Experiment gives Rh3La (R-3m) a volume of 18.06 Å³/atom (diffraction). At the DFT (r2SCAN) level, Rh3La [R-3m] shows a volume of 18.1 Å³/atom.
At the DFT (r2SCAN) level, GaInTeO6 [P312] shows a volume of 11.4 Å³/atom.
According to r2SCAN+rVV10, NbNaTe2 [P63/mmc] has a volume of 25.1 Å³/atom.
According to DFT (r2SCAN), AgCuBeI4 [I-4] has a volume of 31.5 Å³/atom.
In experiments on Sn3Th5 (P63/mcm), the volume is 30.53 Å³/atom (diffraction). According to DFT (PBE), Sn3Th5 [P63/mcm] has a volume of 31.2 Å³/atom.
At the r2SCAN+D4 level, Bi3YO4Cl4 [Pmm2] shows a volume of 18.5 Å³/atom.
At the DFT (PBE) level, Nb4La [P4/nmm] (spin-restricted) shows a volume of 21.3 Å³/atom.
In experiments on NdPO4 (P21/c), the volume is 12.14 Å³/atom (diffraction). According to DFT (r2SCAN), zircon-type NdPO4 has a volume of 13.1 Å³/atom.
According to optB86b-vdW, TlInF6 [R-3] has a volume of 14.9 Å³/atom.
At the r2SCAN+rVV10 level, AlScSrBaPo5 [Cmc21] shows a volume of 35.5 Å³/atom.
At the DFT (r2SCAN) level, Ca2SbBr [Fm-3m] shows a volume of 28.4 Å³/atom.
According to DFT (r2SCAN), Nd2Ni3IrP4 [P-4m2] has a volume of 15.3 Å³/atom.
When TiB (Pnma) is measured, the volume is 10.67 Å³/atom (diffraction). At the DFT (r2SCAN) level, B27-TiB shows a volume of 10.6 Å³/atom.
According to DFT (r2SCAN), SnPtNd [Pnma] has a volume of 23.2 Å³/atom.
At the DFT (r2SCAN) level, GaInS3 [Cc] shows a volume of 23.8 Å³/atom.
According to DFT (r2SCAN), CaMgS2 [R-3m] has a volume of 20.2 Å³/atom.